DFT results

When CaTiN2 (Pmmn) is measured, the volume is 13.41 Å³/atom (293 K, diffraction). orthorhombic CaTiN₂ (space group Pmmn) was studied in DFT-r2SCAN, where its volume equals 13 Å³/atom. Experiment gives unstrained VPt3 (Pm-3m) a volume of 14.59 Å³/atom (diffraction). Cu3Au-type VPt₃ (-3% uniaxial strain parallel to [001]) was studied in DFT-r2SCAN, where its volume equals 15 Å³/atom. Within CHGNet 0.3.0 (machine-learned potential), tetragonal NaAgAl₂S₄ (space group I4̄) is found to have a volume of 22 Å³/atom. tetragonal Sc₂AlN₃ (space group I4/mmm) (under 1.5 GPa pressure) was studied in GAM, where its volume equals 11 Å³/atom. 1T-SiTe2 (space group P-3m1) was studied in r2SCAN+SOC, where its volume equals 29 Å³/atom. rhombohedral Co₂NiGe₂ (space group R3m) (+1.6% uniaxial strain parallel to [112̄0]) was studied in DFT-HSE06, where its volume equals 12 Å³/atom. tetragonal SrLa₂AlO (space group P4/mmm) was studied in DFT-HSE06, where its volume equals 26 Å³/atom. Within DFT-r2SCAN, rhombohedral NiSnO₃ (space group R3̄) (-2.25% uniaxial strain parallel to [112̄0]) is found to have a volume of 11 Å³/atom. monoclinic GaB₃As₃Sb (space group Cm) was studied in PET-OMat-S (machine-learned potential), where its volume equals 17 Å³/atom. Within DFT-r2SCAN, cubic NaMoAl₂F₆ (space group Fm3̄m) is found to have a volume of 15 Å³/atom. Within OFR2, tetragonal NbRh₂Al₃ (space group P4/mmm) (+1% biaxial strain parallel to (001)) is found to have a volume of 14 Å³/atom. Cd2PbO4 (space group C2/m) was studied in AM05, where its volume equals 15 Å³/atom. orthorhombic WVC₂ (space group Pmm2) was studied in HISS, where its volume equals 10 Å³/atom. trigonal HgAlSF (space group P3m1) was studied in PET-MAD-S 1.6+D3(BJ) (machine-learned potential), where its volume equals 23 Å³/atom. tetragonal CaHf₂Pt₂ (space group I4/mmm) was studied in DFT-HSE06, where its volume equals 23 Å³/atom. Within SevenNet-l3i5 (machine-learned potential), cubic VAg₃ (space group Pm3̄m) is found to have a volume of 18 Å³/atom. Within vdW-DF-cx, tetragonal MgNaAgSnS₄ (space group I4̄) is found to have a volume of 25 Å³/atom. Within MACE-MPA-0 (machine-learned potential), cubic Mg₂ScNbO₆ (space group Fm3̄m) is found to have a volume of 13 Å³/atom. Within DFT-PBEsol, tetragonal Zr₂AuAl₂ (space group P4/mbm) is found to have a volume of 18 Å³/atom. In the lab, unstrained AuIn2 (Fm-3m) shows a volume of 22.91 Å³/atom (diffraction). Within DFT (LDA), AuIn2 (space group Fm-3m) (-0.5% biaxial strain in the (110) plane) is found to have a volume of 23 Å³/atom. Within vdW-DF-cx, tetragonal Co₂PtPdSi₂ (space group P4mm) (+1.5% uniaxial strain parallel to [110]) is found to have a volume of 13 Å³/atom. Within PET-OMAD-S (machine-learned potential), orthorhombic Si₅C (space group Imm2) is found to have a volume of 16 Å³/atom. Within DFT-PBEsol, trigonal GaB₂NSb₂ (space group P3m1) is found to have a volume of 16 Å³/atom. trigonal InGa₂N₂As (space group P3m1) (under 10 GPa pressure) was studied in r2SCAN+D4, where its volume equals 15 Å³/atom.